[DFT-PBEsol] C1b NiMnSb: magnetization M = 1.33 μB per atom; vs experiment: saturation moment per atom 1.33 μB (C1_b half-Heusler)
[DFT-PBEsol] MnCl2 (#12), (001) in-plane biaxial strain of -1%: largest on-site spin moment = 4.293 μ_B
[DFT-PBEsol] BiSbS3, 2D sheet, under an in-plane biaxial strain of +2.4%: strain-induced change in total energy = 8.769 meV/atom, average in-plane stress σ_2D (+ tensile, − compressive) = 2.164 N/m
[CHGNet 0.3.0 (machine-learned potential)] Ta4AlC3 MAX phase, (0001) in-plane biaxial strain of -2.4%: average volume per atom = 12.7 Å³ per atom; vs experiment: unstrained Ta4AlC3 (P63/mmc): volume 12.64 Å³/atom (293 K, diffraction)
[vdW-DF-cx] GaSBr, 2D sheet (remark: without LO-TO splitting): maximum zone-center phonon frequency (no LO-TO splitting) = 352 cm^-1
[PBE+D3(BJ)] rutile SnO2 (P42/mnm), +1.6% uniaxial strain along [001]: strain-induced change in total energy = 2.691 meV/atom, σ (uniaxial, tension positive) = 4.414 GPa
[DFT-PBEsol] beta-quartz GeO2: theoretical density = 3.526 g/cc, avg. NN distance r_NN = 1.736 angstrom, unit-cell edge length a = 5.381 angstrom, unit-cell edge length c = 5.896 angstrom, average distance from the Ge site to its 4 nearest neighbors = 1.736 angstrom; vs experiment: GeO2 (phase not stated): density 4.2 g/cm³
[DFT (LDA)] Pb2RuNbO6 (#87): magnetization M = 0.09 μB per atom
[DFT-PBEsol] RhCuAl (#74), at a pressure of 12 GPa: unit-cell edge length a = 4.469 angstrom, lattice constant b = 5.337 angstrom, unit-cell edge length c = 6.523 angstrom, theoretical density = 8.257 g/cc, avg. NN distance r_NN = 2.437 angstrom, average distance from the Rh site to its 6 nearest neighbors = 2.480 angstrom
[PBE+U] Ni2PbSnO7 (#46): magnetization M = 0.18 μB per atom
[DFT-PBEsol] WMoO6, 2D sheet: hole effective mass (harmonic mean over directions) = 1.191 m_e
[LAK] PtCoAl2 (#123): near-Fermi-level density of states (DOS, window half-width ≈ 0.2 eV) = 0.294 states/eV per atom, average Fermi velocity = 7.627 10⁵ m/s, spin polarization ratio near the Fermi energy = 10.19 %, largest on-site spin moment = 1.153 μ_B